DFT results

## HgMg5S4Te2 [#146]
r²SCAN results
atomic volume: 27 Å³/atom

## ZnGe2 [#225]
r2SCAN+rVV10 results
atomic volume: 19 Å³/atom

## NiPd5Ag2 [#10]
HSE06 results
frequency of the lowest Γ-point optical mode (negative values denote imaginary frequencies): 56.28 cm⁻¹

## rock-salt LaO [#225]
PBEsol results
electron-phonon coupling strength λ: 0.565
electron mean free path (EMFP) at 300 K: 5.995 nm
experiment: electron–phonon coupling constant 0.68 (polycrystal, by McMillan's formula, McMillan equation)

## Nb4Pt [#87]
HSE12s results
calculated energy band gap: 0.0 eV

## KNa2P [#225]
PBEsol results
atomic volume: 23 Å³/atom

## HfPtPdCu [#119]
PBEsol results
(ρλ)_avg over directions: 13.97 10⁻¹⁶ Ω m²
basal-plane ρλ: 18.23 10⁻¹⁶ Ω m²
ρλ along the c-axis: 9.523 10⁻¹⁶ Ω m²
polycrystalline Poisson's ratio ν (Hill average): 0.329
speed of sound (longitudinal, polycrystalline): 4.553 km s⁻¹
transverse sound velocity vt of the polycrystalline aggregate: 2.298 km s⁻¹

## YB [#166]
HSE06 results
frequency of the lowest Γ-point optical mode (negative values denote imaginary frequencies): 135.4 cm⁻¹

## Ti2V2C3 [#139]
HSE06 results
density of electronic states g(E) within roughly 0.2 eV on either side of the Fermi level: 0.458 states/eV per atom

## BaSc2Te4 [#66]
LDA results
remark: doubtful
average electron effective mass: 1.26 m₀

## ordered Mg0.25Cd0.75S0.5Se0.5 [#160], +2% biaxial strain in (0001), no Poisson relaxation
PET-OMat-S (machine-learned potential) results
E_strained − E_unstrained: 7.844 meV/atom
mean biaxial stress (tension positive): 2.765 GPa

## ordered Ge0.875Si0.125 [#160]
r2SCANh+SOC results
calculated energy band gap: 0.9 eV